Computed values

Within r²SCAN, tetragonal PbCoWTa [I4/mmm] is found to have a mean atomic volume of 19.1 Å^3/atom.

The (100) surface of triclinic Sn6CrGe6Te13 [P1] was studied in GGA-PBEsol, where its surface formation energy equals 0.34 J m⁻².

Within r²SCAN+rVV10, orthorhombic ScSm2Ba3Li3O9 [C2221] (remark: 4f moments left out) is found to have a total magnetic moment per atom of 0.00 μB/atom.

Within r²SCAN, half-Heusler TaCoSn [F-43m] is found to have a total magnetic moment per atom of 0.00 μB/atom.

The (001) surface of HfNi [Pmma] (no spin) was studied in r²SCAN, where its surface formation energy equals 1.66 J m⁻².

MnTiO4 [Cmmm] was studied in r²SCAN+U, where its formation energy equals -2.56 eV/atom.

Within r²SCAN+rVV10, tetragonal BeHgTe2 [I-42d] is found to have a signed distance to the hull of all other phases (positive above) of 13 meV atom⁻¹.

trigonal Zn2CuNiSb [P3m1] was studied in r²SCAN+rVV10, where its density equals 8.07 g cm⁻³, its signed distance to the hull of all other phases (positive above) equals 159 meV atom⁻¹, its atomization energy per atom equals 3.07 eV/atom and its N(EF) equals 0.22 per eV per atom.

A hydrogen interstitial defect in orthorhombic PdCs2Te2 [Immm] was studied in r²SCAN+rVV10, against HSE06's band edges, where its EC − ED equals 0.82 eV, its ionisation energy of the defect's deepest level with respect to the closer band edge equals 0.49 eV and its E_f(H_i⁺, EF = E_VBM) equals 1.11 eV.

Sr24MoSi7O7N [P1] was studied in r²SCAN+rVV10, where its total magnetic moment per atom equals 0.07 μB/atom.

Within HSE, tetragonal manganese thiogallate (MnGa2S4) [I-4] is found to have a calculated minimum direct energy gap of 3.52 eV and a calculated energy gap including spin-orbit interaction of 3.52 eV. As measured, it has a band gap of 3.47 eV (single crystal, in the basal plane, spectroscopic ellipsometry) and a band gap of 3.75 eV (single crystal, along c, spectroscopic ellipsometry).

trigonal Sm3La5O12 [P3m1] was studied in HSE (remark: 4f levels left out), where its calculated Eg equals 5.31 eV.

tetragonal Al2BeCo3 [P4/mmm] was studied in r²SCAN, where its mean atomic volume equals 10.4 Å^3/atom.

InGaTe2 [R3m] was studied in r²SCAN+rVV10, where its formation energy equals -0.40 eV/atom.

Within r²SCAN, hexagonal Be4AgSbO7 [P63mc] is found to have an incompressibility of 206 GPa.

Within r²SCAN, the (21-31) surface of SrPd5 [P6/mmm] is found to have a surface formation energy of 1.42 J m⁻².

Within r²SCAN+rVV10, monoclinic RuNaRb2Br6 [P21/c] is found to have a largest atomic magnetic moment of 0.78 μ_B, a Js of 0.02 T and a FM stabilisation energy against the most favourable competing order of -3 meV per magnetic atom.

The (106) surface of Fe9Co2Cu [P4/mmm] was studied in r²SCAN, where its surface formation energy equals 2.48 J m⁻².

triclinic Ir20Y23 [P-1] was studied in r²SCAN, where its formation energy equals -0.85 eV/atom.

orthorhombic Si3CO4 [Cmcm] was studied in r²SCAN, where its density equals 2.77 g cm⁻³, its signed distance to the hull of all other phases (positive above) equals 66 meV atom⁻¹ and its atomization energy per atom equals 6.40 eV/atom.

Within r²SCAN, the (010) surface of orthorhombic LuCs3As2 [Ibam] is found to have an IP of 1.55 eV.

Within PET-OMat, by classical dynamics, monoclinic V4Ag3S8 [Cm] (element: Ag, temperature: 600, vacancies: 0) is found to have a log₁₀ of the silver tracer diffusion coefficient D* (or its upper limit) in the pristine crystal at 600 K, from MD with a universal interatomic potential of -4.72 cm²/s, a log10 of the Ag-ion conductivity (or its upper bound) at 600 K in the defect-free crystal from MD with a universal machine-learning potential of 0.25 S/cm and an Ag diffusion activation energy Ea (defect-free crystal, universal MLIP MD) of 0.14 eV.

Within r²SCAN, MgZnSi2N4 [Pc] is found to have a density of 4.02 g cm⁻³, a signed distance to the hull of all other phases (positive above) of -3 meV atom⁻¹ and an atomization energy per atom of 5.12 eV/atom.

Within r²SCAN+rVV10, monoclinic CoTe3 [P2/m] is found to have a mean atomic volume of 24.5 Å^3/atom.

L12 hafnium trialuminide was studied in r²SCAN, where its shear modulus μ equals 71 GPa and its Young's modulus E equals 177 GPa.

Within r²SCAN, tetragonal Co2HoP2 [I4/mmm] (remark: 4f moments left out; the magnetic order is undecided) is found to have a total magnetic moment per atom of 0.00 μB/atom.

Within r²SCAN, Ni10Ge2BTe3 [Amm2] is found to have a formation energy of -0.17 eV/atom.

Within r²SCAN, triclinic Ca3SnGe2B6O18 [P-1] is found to have a formation energy of -2.60 eV/atom.

Within r²SCAN+rVV10, triclinic Nb6SiS14 [P1] is found to have a total magnetic moment per atom of 0.00 μB/atom.

Within r²SCAN, CaBe2Ge2-type Co2ThP2 (remark: the magnetic order is undecided) is found to have a total magnetic moment per atom of 0.00 μB/atom.

The (100) surface of monoclinic In16PbSe7S16 [Cm] was studied in r²SCAN (remark: perhaps lowered by a distortion), where its surface formation energy equals 0.34 J m⁻².

Within r²SCAN, cubic AlBa2NaO4 [P213] is found to have a total magnetic moment per atom of 0.00 μB/atom.